{"compound": "tetragonal Ge2SiN4", "space_group": "I-42d, no. 122", "system": "neutral Li in an interstitial position, 28 atoms per supercell", "method": "r2SCAN", "calculated largest energy gap near the Fermi level [eV]": 2.808, "calculated HOMO-LUMO gap [eV]": 0.000}
{"compound": "rhombohedral Al2PAs", "space_group": "R3m, no. 160", "system": "neutral As-on-P antisite defect, biaxially strained by +1.2% in the (0001) plane ({111} in cubic notation), cell of 52 atoms", "method": "PBEsol", "average outward movement of the atoms coordinating the defect site [Å]": 0.064, "maximum host-atom displacement Δr_max [Å]": 0.065}
{"compound": "zinc-blende ZnSe", "space_group": "F-43m", "method": "BLYP+D3(BJ)", "average volume per atom [Å^3/atom]": 23, "experiment": "volume = 22.55 Å³/atom (diffraction)"}
{"compound": "monoclinic TiZrSe2Te2", "space_group": "Pm, no. 6", "system": "2D form, 1 layer thick", "method": "optB88-vdW", "remark": "doubtful: it includes the strain energy of another functional's geometry", "formation energy [eV per atom]": -0.9}